Computed values

At the DFT-PBE level, aluminum nitride (space group Fm$\bar{3}$m, no. 225) shows a V/N of 8 Å^3/atom. In experiments on AlN (P63mc), the volume is 10.43 Å³/atom (diffraction).
At the DFT-PBEsol level, Ga$_{5}$BAs$_{6}$ (space group Pmm2, no. 25) shows a unit cell dimension a of 3.904 Å, a unit cell dimension b of 11.78 Å and a lattice parameter c of 5.544 Å.
At the RPBE level, the chalcopyrite copper gallium diselenide(110) surface (space group I$\bar{4}$2d, no. 122) (slab thickness = 8.0 Å) shows an electron affinity of 3.9 eV. In the lab, CuGaSe2 (I-42d) shows an electron affinity of 4 eV.
According to MACE-MPA-0 (machine-learned potential), chromium tantalate (space group I$\bar{4}$m2, no. 119) has a V/N of 12 Å^3/atom.
At the r2SCAN+rVV10 level, a two-dimensional crystal of WMoO$_{6}$ (space group Pm, no. 6) (1 layer thick) (remark: doubtful) shows an electron affinity of 7.7 eV.
At the PBE+D3(BJ) level, a sheet of W2MoS3Se3 (space group Cm) (1 layer) (remark: doubtful) shows an E$_{vac}$ − E$_{VBM}$ of 5.3 eV.
According to PET-OMAD-S (machine-learned potential), antimony replacing germanium (site 4 of 4) in SnSi$_{5}$Ge$_{6}$ (space group Pmm2, no. 25) (substitution level 1/12) has a ΔE$_{sub}$ of 0.7 eV.
According to PET-OMAD-S+D3(BJ) (machine-learned potential), a two-dimensional crystal of In$_{4}$Se$_{3}$S (space group Cm, no. 8) (2 layers thick) has an energy of cleavage of 0.5 J m⁻².
According to MACE-MPA-0 (machine-learned potential), a neutral barium-site vacancy (10-fold site) in Ba$_{3}$GeO$_{5}$ (space group I4/mcm, no. 140) (36-atom supercell, elemental reference states) has a formation energy of 5.7 eV.
At the PBE0@PBE level, a sheet of CdSnI3Br (space group Cm) (2 layers) (remark: doubtful) shows an E$_{vac}$ − E$_{VBM}$ of 6.6 eV.
At the DFT-PBE level, the Li$_{4}$BaN$_{2}$(110) surface (space group I4$_{1}$/amd, no. 141) (slab thickness = 4.1 Å) shows a surface energy γ of 1.1 J m⁻².
According to DFT-PBEsol, Cs2NbSbW2O12 (space group C2/m) has a mean nearest-neighbour (NN) distance of antimony for a coordination number of 6 of 1.981 Å and a mean nearest-neighbour (NN) distance of niobium for a coordination number of 6 of 1.971 Å.
According to WC, the (010) surface of Sb4Se3Te3 (space group C2/m) (4.1 Å film) has an E$_{vac}$ − E$_{VBM}$ of 4.6 eV.
At the DFT-PBEsol level, PbGe$_{2}$Si$_{3}$C$_{6}$ (space group P31m, no. 157) shows a crystal density of 5.893 g/cm^3, an average nearest-neighbor distance of 1.933 Å, a unit cell dimension a of 5.583 Å, a lattice parameter c of 5.312 Å, a mean nearest-neighbour (NN) distance of germanium for a coordination number of 4 of 1.949 Å and a mean nearest-neighbour (NN) distance of lead for a coordination number of 4 of 2.210 Å.
At the rev-vdW-DF2 level, a two-dimensional crystal of MnPtS$_{4}$ (space group P2/m, no. 10) (2 layers thick) shows an E$_{vac}$ − E$_{VBM}$ of 5.9 eV.
According to DFT (LDA), CsKCl2 (space group P4/mmm) has a θ$_{D}$ from the mean sound velocity of 221.0 K.